First-principles data

VTaO$_4$ (Cmmm), substitutional Cl on the O site (Cl$_{O}$) (next to 1 Ta and 2 V), 25% Cl doping | DFT (r2SCAN) | density of states N(E) averaged over approximately E$_F$ ± 0.4 eV 0.315 states/eV per atom | electron spin polarization in an energy window around E$_F$ 83.64 % | total magnetic moment per cell 3 μB | maximum local spin moment 1.944 μB
ZrHfCN (P3m1) | rVV10 | density of states N(E) averaged over approximately E$_F$ ± 0.4 eV 0.311 states/eV per atom
ordered W$_{0.5}$Mo$_{0.5}$Te$_2$ (Cm), 2D sheet, number of layers: 1 | DFT (PBEsol) | E$_{vac}$ − E$_{VBM}$ 4.78 eV
TiGeSi (F222), neutral Ti-site vacancy (V$_{Ti}$) (next to 4 Ge and 6 Si), 36-atom host supercell | DFT (PBEsol) | density of states N(E) averaged over approximately E$_F$ ± 0.4 eV 0.432 states/eV per atom
GeSi$_{11}$ (Cm) | PBE0 | computed max. energy gap near E$_F$ 1.899 eV | computed highest occupied to lowest unoccupied eigenvalue gap 1.899 eV
CuNiSb$_2$ (P-3m1), substitutional Al on the Ni site (Al$_{Ni}$), 11.1% Al doping | DFT (r2SCAN) | density of states N(E) averaged over approximately E$_F$ ± 0.4 eV 0.378 states/eV per atom
tetragonal zirconia | rigid-ion Morse (force field) (remark: doubtful) | V/N 11.0 Å³ per atom; vs experiment: volume = 11.16 Å³/atom (diffraction)
hexagonal gallium(II) sulfide, 2D sheet, 3-layer stack | PET-OMat-S+D3(BJ) (machine-learned potential) | cleaving energy 0.30 J m⁻²
MnNb (Cmmm) | DFT (PBEsol) | cell length a 3.105 Å | unit cell dimension b 4.444 Å | lattice parameter c 4.067 Å | mass density 8.750 g cm⁻³ | mean nearest-neighbor separation 2.558 Å | smallest interatomic separation 2.558 Å
ordered Hf$_{0.5}$Zr$_{0.5}$O$_2$ (Cmmm) | HSEsol | computed max. energy gap near E$_F$ 5.189 eV | computed highest occupied to lowest unoccupied eigenvalue gap 5.189 eV
LiNiOS (P3m1), (11-20) surface, 6.0 Å film | DFT (PBE) | computed band gap E$_g$ 0.00 eV
In$_4$PNAs$_2$ (Pm) | DFT (r2SCAN) | density of states N(E) averaged over approximately E$_F$ ± 0.4 eV 0.115 states/eV per atom